DFT results

| Compound | Space group | Case | Method | Remark | Calculated bandgap energy [eV] | lab value |
|---|---|---|---|---|---|---|
| rhombohedral GeTe | - | +3% biaxial strain in (0001), no Poisson relaxation | PBEsol | - | 0.6 | unstrained GeTe (R3m): optical gap = 0.8 eV (crystalline, approximate absorption edge, probably Burstein-shifted above the true gap) |
| LiMgN | Pnma | -1.5% biaxial strain in the (100) plane | PBEsol | - | 2.2 | unstrained LiMgN (alloy, Fm-3m): band gap = 3.3 eV |
| potassium yttrium hafnium oxide (KYHf2O6) | No. 38 | - | PBEsol | - | 4.0 | - |
| Sb4SeTe5 | - | sheet, +1% biaxial strain in its plane | PBEsol | - | 0.4 | - |
| ordered TiS1.5Se0.5 | No. 156 | - | optB88-vdW | - | 0.0 | - |
| SrGaSnH | P3m1 | - | HSE06@PBE | - | 0.9 | - |
| ordered Si0.5Ge2.5N4 | No. 6 | +1.5% biaxial strain in (001), no Poisson relaxation | PBEsol | - | 2.2 | - |
| KLaTiO4 | P4/nmm | -0.8% biaxial strain in the (001) plane | PBEsol | - | 2.4 | unstrained KLaTiO4 (P4/nmm): band gap = 4.09 eV (powder) |
| ZrSi3C4 | P3m1 | - | GFN1-xTB (tight binding) | - | 0.8 | - |
| scandium gallium aluminum nitride (ScGaAl2N4) | No. 111 | - | r2SCANh | - | 4.3 | - |
| Ga2In2SSe3 | No. 156 | biaxial ε_∥ = +2%, (0001) plane | PBEsol | - | 0.3 | - |
| lithium barium strontium hydride (Li2BaSrH6) | No. 123 | - | PBEsol | - | 1.7 | - |
| In2SeS | P-6m2 | - | r2SCAN+rVV10 | - | 0.9 | - |
| ordered Sc0.5In0.5N | No. 166 | biaxial ε_∥ = -1.6%, (0001) plane | HSEsol | - | 2.9 | - |
| ordered Sn0.2Si0.8C | No. 156 | biaxial ε_∥ = +0.5%, (11-20) plane | B3LYP | - | 2.1 | - |
| lithium bismuth oxide (LiBiO2) | No. 166 | - | PBE | - | 1.2 | - |
| ordered Ga0.5Al1.5O3 | No. 148 | biaxial ε_∥ = +2%, (0001) plane | PBE0@PBE | - | 6.5 | Ga0.5Al1.5O3 (alloy, R-3c): band gap = 7.88 eV (film, XPS energy-loss onset) |
| calcium zirconium tin oxide (Ca2ZrSnO6) | No. 123 | lattice fixed to that of Sr2ZrSnO6 | HSE06@PBE | - | 4.2 | - |
| O2Si | No. 180 | -2.4% [1-100] uniaxial strain | HSE06@PBE | - | 7.4 | unstrained O2Si (phase not stated): band gap = 9.0 eV (indirect) |
| epsilon-FeSi | - | -0.8% [111] uniaxial strain | HSE03 | doubtful: the step to a band edge, which was taken from another method's bands, may not hold here | 1.2 | unstrained FeSi (cubic, P213): band gap = 0.06 eV (approximate, below 100 K; gap closes at higher temperature) |
| rubidium potassium cadmium fluoride (RbKCd2F6) | No. 225 | - | PW91 | - | 3.1 | - |
| ordered PbS0.5Se0.5 | No. 129 | 1.5 GPa | rVV10 | - | 0.3 | PbS0.5Se0.5 (alloy, Fm-3m) at ambient pressure: band gap = 0.33 eV (300 K) |
| wurtzite MgTe | P63mc | +1.6% biaxial strain in the (11-20) plane | GW (G₀W₀@PBE) | - | 3.4 | unstrained MgTe (β, wurtzite, P63mc): band gap = 3.49 eV (direct) |
| titanium platinum silicide (TiPtSi) | No. 62 | lattice fixed to that of TiNiSi | PBE | - | 0.0 | - |